trigonal Ga<sub>3</sub>P<sub>2</sub>As (P3m1, no. 156), using the Al<sub>3</sub>P<sub>2</sub>As cell parameters by HSE06@PBE -> calculated VBM–CBM gap 1.99 eV
hexagonal K3Bi (P63/mmc), on the lattice of K3Sb by PBE0 -> calculated VBM–CBM gap 1.20 eV
monoclinic GeSi<sub>2</sub>N<sub>4</sub> (Cc, no. 9), uniaxial strain ∥ [001]: -3% by PBE+D3(BJ) -> calculated VBM–CBM gap 3.40 eV
hexagonal AgMnO<sub>2</sub> (P6<sub>3</sub>/mmc, no. 194) by LDA+U -> calculated VBM–CBM gap 0.00 eV [measured: AgMnO2 (C2/m): band gap = 1.43 eV (powder, indirect optical transition)]
TeMoO<sub>6</sub>, free-standing 2D crystal by HSEsol -> calculated VBM–CBM gap 1.07 eV
orthorhombic PbGePBr (Pmn2<sub>1</sub>, no. 31) by GW (G0W0 from PBE) -> calculated VBM–CBM gap 0.61 eV
Sr2H3I (P-3m1) by GW (G0W0 from PBE) -> calculated VBM–CBM gap 3.68 eV
rhombohedral Au<sub>4</sub>InBi (R3, no. 146) by LDA -> calculated VBM–CBM gap 0.00 eV
MgTaNbO6 (P42nm), +1.5% biaxial strain in the (001) plane by HSE06@PBE -> calculated VBM–CBM gap 4.37 eV
orthorhombic ordered Ge<sub>0.5</sub>Si<sub>0.5</sub>O<sub>2</sub> (C222<sub>1</sub>, no. 20), biaxially strained by -1% in the (010) plane by PBEsol -> calculated VBM–CBM gap 4.33 eV
trigonal ordered Sc<sub>0.5</sub>Al<sub>0.5</sub>N (P3m1, no. 156), under 9 GPa by HSE06 -> calculated VBM–CBM gap 4.59 eV
GeSi7 (Pmm2) by HSE06 -> calculated VBM–CBM gap 1.10 eV
Ba2CaTeO6 (I4/m) by LAK -> calculated VBM–CBM gap 4.40 eV
cubic Ni<sub>3</sub>Pt (Pm-3m, no. 221), using the Ni<sub>3</sub>Fe cell parameters by SCAN -> calculated VBM–CBM gap 0.00 eV
trigonal BaGaGeH (P3m1, no. 156), using the SrGaGeH cell parameters by HSE06 -> calculated VBM–CBM gap 0.94 eV
tetragonal LaNbO<sub>4</sub> (P-4m2, no. 115), using the YNbO<sub>4</sub> cell parameters by PBE -> calculated VBM–CBM gap 1.25 eV [measured: unstrained LaNbO4 (monoclinic fergusonite, C2/c): band gap = 4.35 eV (powder, UV-vis diffuse reflectance)]
tetragonal TiO<sub>2</sub> (I4<sub>1</sub>/amd, no. 141), using the HfO<sub>2</sub> cell parameters by GW (G0W0 from PBE) -> calculated VBM–CBM gap 3.10 eV [measured: unstrained TiO2 (rutile, P42/mnm): band gap = 3.03 eV]
monoclinic Ga<sub>4</sub>Al<sub>2</sub>P<sub>5</sub>Sb (Cm, no. 8) by HSE06@PBE -> calculated VBM–CBM gap 1.27 eV
Sr2AlTaO6 (P4/mmm), +3.6% shear strain between [001] and [100] by HSE06 -> calculated VBM–CBM gap 2.35 eV
tetragonal TiB (P4/mmm, no. 123) by r2SCAN -> calculated VBM–CBM gap 0.00 eV [measured: TiB (Pnma): band gap = 0 eV (a metal, no gap)]
trigonal Rb<sub>2</sub>LiRhBr<sub>6</sub> (P-3m1, no. 164) by HSE06@PBE -> calculated VBM–CBM gap 2.92 eV
monoclinic ordered Sn<sub>0.75</sub>Ge<sub>0.25</sub>O<sub>2</sub> (C2/m, no. 12), biaxially strained by +1.5% in the (001) plane by HSE06@PBE -> calculated VBM–CBM gap 2.50 eV
orthorhombic Re<sub>3</sub>Cr<sub>3</sub>Pt<sub>2</sub> (Amm2, no. 38) by PBEsol -> calculated VBM–CBM gap 0.00 eV
LiLaV2O7 (I-4m2) by LDA -> calculated VBM–CBM gap 0.24 eV